{"formula": "Os6Ir", "sg": "#62", "xc": "r2SCAN meta-GGA", "K0 [GPa]": 424}
{"formula": "YIrB", "sg": "Pnma", "xc": "r2SCAN meta-GGA", "K0 [GPa]": 98}
{"formula": "LiScGe2O6", "sg": "#26", "xc": "r2SCAN meta-GGA", "K0 [GPa]": 199, "lab value": "LiScGe2O6 (P21/c): bulk modulus 85.6 GPa (single crystal, single-crystal X-ray diffraction in a diamond-anvil cell)"}
{"formula": "Ti2SnSb", "sg": "#187", "xc": "r2SCAN meta-GGA", "K0 [GPa]": 93}
{"formula": "Na2ZrSe3", "sg": "#12", "xc": "r2SCAN meta-GGA", "K0 [GPa]": 39}
{"formula": "Ta2Si", "sg": "I4/mcm", "xc": "r2SCAN meta-GGA", "K0 [GPa]": 229}
{"formula": "TiB", "sg": "Cmcm", "xc": "r2SCAN meta-GGA", "K0 [GPa]": 216}
{"formula": "SrCuSeF", "sg": "#129", "xc": "r2SCAN+rVV10", "K0 [GPa]": 70}